Computed values

When open-framework Si (Si24) ((100) in-plane biaxial strain of -1.5%) is calculated with PBEsol, the volume is 21.1 Å³ per atom. When unstrained Si (Fd-3m) is measured, the volume is 20.02 Å³/atom (298 K, diffraction).
We ran PET-OMat-S (machine-learned potential) on Nb₂CN (No. 166) and found that its volume is 11.3 Å³ per atom.
When IrCuSbAs (P3m1) is calculated with PBE, the volume is 19.1 Å³ per atom.
We ran PBE on 2H-SiC (P63mc) and found that its volume is 10.5 Å³ per atom. Experiment gives it a volume of 10.34 Å³/atom (diffraction).
We ran r2SCAN on WTi₃Si₂Ge₂ (No. 25) and found that its volume is 15.3 Å³ per atom.
We ran MACE-MPA-0+D3(BJ) (machine-learned potential) on Sb₂Se₃ (No. 62) and found that its volume is 27.4 Å³ per atom. In the lab, Sb2Se3 (Pnma) shows a volume of 27.09 Å³/atom (diffraction).
We ran r2SCAN on Zr2TiVSi4 (Pmm2) and found that its volume is 16.2 Å³ per atom.
When Pb₂Mg₂S₃Se (No. 156) is calculated with PET-OMat-S (machine-learned potential), the volume is 29.9 Å³ per atom.
When PdAuSn₂ (No. 164) is calculated with PBE, the volume is 22.0 Å³ per atom.
When Eu₁₀Ru₆Ga₃Al (No. 146) is calculated with PBE+U, the volume is 25.4 Å³ per atom.
When InAlGaN₃ (No. 8) is calculated with PBE, the volume is 12.7 Å³ per atom.
We ran LDA on Fe2Ni4GeSi (P4/mmm) (+2% biaxial strain in the (001) plane) and found that its volume is 10.7 Å³ per atom.